BrOY (P4/nmm) by PBEsol -> atomic volume 20 Å³/atom
HfTiPd2Cu2Al2 (P-4m2) by AM05 -> atomic volume 15 Å³/atom
C4MoTa3 (Pm-3m) by PBEsol -> atomic volume 11 Å³/atom
Ga2Hf4S (P-1) by PBEsol -> atomic volume 18 Å³/atom
ordered MgS0.25Te0.75 (Cm) by PET-OMat-S (machine-learned potential) -> atomic volume 31 Å³/atom
WInO4 (I41/a) by r²SCAN -> atomic volume 12 Å³/atom
LaSiZn (P63/mmc) by PBEsol -> atomic volume 22 Å³/atom
AsCd2IMg2Se2 (P1) by PBEsol -> atomic volume 29 Å³/atom
BPd6Y2 (R-3m) by PBEsol -> atomic volume 16 Å³/atom
ordered Cd0.4Zn0.6Te0.1S0.3Se0.6 (Pm) by N12 -> atomic volume 24 Å³/atom
ordered Hg0.5Zn0.5Te (Pna21) by r²SCAN -> atomic volume 32 Å³/atom
CIn5N2P2 (C2/m) by PBEsol -> atomic volume 16 Å³/atom
MgNiP (P4/nmm) by r2SCAN+rVV10 -> atomic volume 14 Å³/atom
BaV2F12 (P1) by PET-MAD-S 1.6+D3(BJ) (machine-learned potential) -> atomic volume 14 Å³/atom
SrMgAl4 (P6/mmm) by r²SCAN -> atomic volume 22 Å³/atom
BaBi2Mn2 (P21/m) by r²SCAN (remark: not the ground state) -> atomic volume 30 Å³/atom
LaRh2B2N (I4/mmm) by r²SCAN -> atomic volume 13 Å³/atom
InO4Os (P21/c) by PBEsol (remark: doubtful) -> atomic volume 12 Å³/atom
GaPt3 (I4/mcm) by PBEsol -> atomic volume 15 Å³/atom [experimental value: GaPt3 (P4/mbm): volume 14.76 Å³/atom (diffraction)]
Re8TaTiW4 (Amm2) by MACE-MPA-0 (machine-learned potential) -> atomic volume 15 Å³/atom
KGeF2Cl (P21/m) by r²SCAN -> atomic volume 22 Å³/atom
RbS2Tb (R-3m) by r²SCAN -> atomic volume 28 Å³/atom [experimental value: volume 27.48 Å³/atom (293 K, diffraction)]
CeHRuSi (P4/nmm) by PBEsol -> atomic volume 15 Å³/atom
Ag4AlAu4 (Cm) by r²SCAN -> atomic volume 17 Å³/atom